DFT results

Crystal & Space group & System & Functional & Remark & Result & measured \\
\hline
cubic Al1 Co1 Mn1 Nb1 & F-43m, #216 & (001) in-plane biaxial strain of -0.5% & PBE & doubtful: it includes the strain energy of another functional's geometry & E_strain 3.885 meV per atom & - \\
rhombohedral In8 S1 Se6 Te1 & R3m, #160 & - & PET-OMat-S+D3(BJ) (machine-learned potential) & - & Voigt–Reuss–Hill shear modulus 14.69 GPa; VRH Young's modulus 37.23 GPa; elastic stiffness coefficient c11 62.85 GPa; elastic stiffness coefficient c12 21.59 GPa; elastic stiffness coefficient c13 12.44 GPa; elastic stiffness coefficient c33 34.50 GPa & - \\
wurtzite HgS & P63mc & - & PBE0 & - & calculated bandgap energy 1.09 eV & HgS (red HgS, P3121): band gap 2.1 eV \\
rhombohedral Ga2 In1 O6 Sc1 & R3, #146 & +1% axial strain in the [1-100] direction & LDA & - & calculated Eg (direct) 2.849 eV & - \\
YOs3AlSi & P63/mmc & - & MACE-MPA-0 (machine-learned potential) & - & ΔHf -0.34 eV/atom & - \\
titanium dioxide-B & - & uniaxial ε_[001] = +3.6%, ε⊥ = 0 & CHGNet 0.3.0 (machine-learned potential) & - & E_strain 10.45 meV per atom; σ (uniaxial, tension positive) 6.817 GPa & - \\
rhombohedral Hf3 N8 Si3 & R3, #146 & - & PET-MAD-S 1.6 (machine-learned potential) & - & elastic stiffness coefficient c44 77.48 GPa; Poisson's ratio from the Hill-averaged bulk and shear moduli 0.276; aggregate compressional wave velocity VP 5.904 km/s; polycrystalline transverse sound velocity 3.284 km/s; θD^el 481.2 K & - \\
GeSe & - & sheet & PBEsol & - & conduction band minimum below the vacuum level 3.42 eV & - \\
tetragonal Ge1 Li4 O10 Si1 Zr2 & P-4m2, #115 & - & PBE & - & ΔHf -2.60 eV/atom & - \\
MoSeTe & - & sheet & PBE & - & lowest optical phonon frequency at Γ (imaginary shown as negative) 133.1 cm-1 & - \\
orthorhombic S1 Se5 Sn6 & Amm2, #38 & (001) in-plane biaxial strain of -1% & rev-vdW-DF2 & - & volume 26.0 Å3/atom & - \\
shandite-type Co3Sn2S2 & - & (11-20) in-plane biaxial strain of -2% & PBEsol & - & volume 14.7 Å3/atom & unstrained Co3Sn2S2 (R-3m): volume 15.54 Å³/atom (diffraction) \\
rhombohedral Al1 Ga1 In2 O6 & R3, #146 & +3% (0001) biaxial strain, out-of-plane dimension fixed & RPBE & - & electron effective mass 0.17 mₑ & - \\
hexagonal Au1 Pt1 & P-6m2, #187 & uniaxial ε_[0001] = +1%, ε⊥ = 0 & WC & - & density of states within about 0.2 eV of the Fermi energy 0.512 states/eV per atom; Fermi velocity averaged over the Fermi surface 7.294 10⁵ m/s & - \\
trigonal Ge2 Sc2 Te5 & P-3m1, #164 & (10-10) in-plane biaxial strain of +0.8% & LDA & - & volume 27.5 Å3/atom & - \\
monoclinic Hf1 Mo1 O8 V2 & P2, #3 & - & r2SCAN & - & net magnetic moment μ 0.33 μB/atom & - \\
tetragonal ordered InP0.5As0.5 & P-4m2, #115 & at 2 GPa & GFN1-xTB (tight binding) & without LO-TO splitting & highest-frequency Γ mode without LO–TO splitting 346 cm-1 & - \\
orthorhombic Ge1 O8 Si1 Sn2 & Immm, #71 & (001) in-plane biaxial strain of -1.5% & PBEsol & - & hole effective mass (harmonic mean over directions) 1.340 mₑ; E_strain 10.66 meV per atom; average in-plane stress (tensile positive) -10.84 GPa & - \\
trigonal Cd5 S5 Se1 Zn1 & P3m1, #156 & - & Stillinger-Weber (force field) & - & lowest optical phonon frequency at Γ (imaginary shown as negative) 42.31 cm-1 & - \\
monoclinic Ag5 Bi2 Cu1 & Pm, #6 & - & PBE+D3(BJ) & - & volume 19.5 Å3/atom & - \\
alpha-cristobalite GeO2 & P41212 & -1.6% biaxial strain in the (110) plane & MACE-MPA-0 (machine-learned potential) & - & volume 15.7 Å3/atom & unstrained GeO2 (P42/mnm): volume 9.23 Å³/atom (diffraction) \\
tetragonal Ag1 Cu1 Sn1 & I4/mmm, #139 & - & revTPSS & - & density of states within about 0.2 eV of the Fermi energy 0.320 states/eV per atom & - \\
orthorhombic Ag1 As1 Cl1 In1 & I2_12_12_1, #24 & +2% (001) biaxial strain, out-of-plane dimension fixed & optB88-vdW & - & E_strain 4.633 meV per atom; average in-plane stress (tensile positive) 1.236 GPa & - \\
rhombohedral C1 N3 Zr4 & R-3m, #166 & (0001) in-plane biaxial strain of -2.4% & PBEsol & - & unit-cell parameter a 3.165 Å; unit-cell edge length c 32.34 Å; crystallographic density Dx 7.437 g/cc; mean nearest-neighbour (NN) spacing 2.262 Å; shortest N–neighbor distance in the first coordination shell 2.256 Å; maximum distance from N to its first-shell neighbors 2.298 Å & - \\
rhombohedral Ge1 O6 Sn1 Zn2 & R3, #146 & uniaxial ε_[0001] = +3%, ε⊥ = 0 & HSE06@PBE & - & calculated Eg (direct) 2.893 eV & - \\
orthorhombic As3 Cu4 Mn4 P1 & Amm2, #38 & (001) in-plane biaxial strain of -1% & PBEsol & not the ground state; doubtful & average in-plane stress (tensile positive) -1.041 GPa & - \\
cubic rhodium & Fm-3m, #225 & - & r2SCAN+rVV10 & - & density of states within about 0.2 eV of the Fermi energy 1.229 states/eV per atom; Fermi velocity averaged over the Fermi surface 6.418 10⁵ m/s; Voigt–Reuss–Hill shear modulus 167.2 GPa; VRH Young's modulus 421.2 GPa; elastic stiffness coefficient c11 458.7 GPa; elastic stiffness coefficient c12 207.6 GPa & shear modulus 147 GPa (fcc), Young's modulus 380 GPa (fcc), C11 412.6 GPa (single crystal, 300 K), C12 194 GPa (fcc, 300 K) \\
tetragonal ordered Ta0.5Nb0.5Ru & P4/mmm, #123 & (001) in-plane biaxial strain of +1.6% & PET-OMat-S (machine-learned potential) & - & E_strain 7.504 meV per atom; average in-plane stress (tensile positive) 4.582 GPa & - \\
rhombohedral C1 Ga2 S1 & R3m, #160 & +2% axial strain in the [0001] direction & PBEsol & - & volume 16.5 Å3/atom & - \\
monoclinic Al1 B5 N3 P3 & Cm, #8 & (001) in-plane biaxial strain of -0.8% & PBE+D3(BJ) & doubtful & hole effective mass (harmonic mean over directions) 0.425 mₑ & - \\
Fe6PtNi & P4/mmm & - & PBEsol & - & volume 11.8 Å3/atom & - \\
tetragonal YTOS & I4/mmm, #139 & at 12 GPa & HSEsol & - & calculated Eg (direct) 1.759 eV & Y2Ti2O5S2 (Ruddlesden-Popper type layered perovskite, tetragonal, I4/mmm) at ambient pressure: band gap 1.9 eV (powder, UV-vis diffuse reflectance spectroscopy) \\